DFT results

Q: What does vdW-DF2 give for a (110)-oriented slab of intermetallic FeCo5Al4 (~8 Å thick, outermost Al replaced by Sn)?
A: The net magnetization is 0.5 Bohr magnetons per atom.

Task: estimate the HSE06 result for Cs2TlMnCl6 (Fm-3m).
Answer: net magnetization 0.4 Bohr magnetons per atom

Q: What does rev-vdW-DF2 give for intermetallic Co3Ni (#221)?
A: The net magnetization is 1.4 Bohr magnetons per atom.

Task: estimate the PBEsol result for FePd3Pt (Cm).
Answer: net magnetization 0.9 Bohr magnetons per atom

Task: estimate the HSEsol result for intermetallic U2Ir2Sn (#127).
Answer: net magnetization 0.9 Bohr magnetons per atom

Task: estimate the HISS result for a (110)-oriented surface of potassium manganese mercury chloride K2MnHgCl6 (#2) (14.4 Å thick film) (remark: not the ground state).
Answer: net magnetization 0.5 Bohr magnetons per atom

Q: What does r²SCAN give for a (110)-oriented intermetallic ScHfCoZn surface (#99) (4.5 Å thick film)?
A: The net magnetization is 0.0 Bohr magnetons per atom.

Q: What does BLYP give for a (11-20)-oriented intermetallic Ru2CoNi2Al3 surface (#160) (6.1 Å thick film)?
A: The net magnetization is 0.3 Bohr magnetons per atom.

Q: What does PBEsol give for MnCoGe (Cmcm)?
A: The net magnetization is 1.0 Bohr magnetons per atom.
In the lab, MnCoGe (orthorhombic TiNiSi-type, Pnma) shows a saturation moment per atom of 1.287 μB (literature measurement).

Task: estimate the HISS result for a (010)-oriented slab of cesium ruthenium oxide Cs4RuO4 (around 13 Å in thickness, indices relative to the ordered structure's axes).
Answer: net magnetization 0.2 Bohr magnetons per atom

Task: estimate the PBEsol result for a (10-10)-oriented intermetallic Ti2Cu3Al surface (#194) (12.8 Å thick film).
Answer: net magnetization 0.4 Bohr magnetons per atom

Q: What does r²SCAN give for a (110)-oriented rock-salt plutonium arsenide surface (12.2 Å thick film)?
A: The net magnetization is 2.5 Bohr magnetons per atom.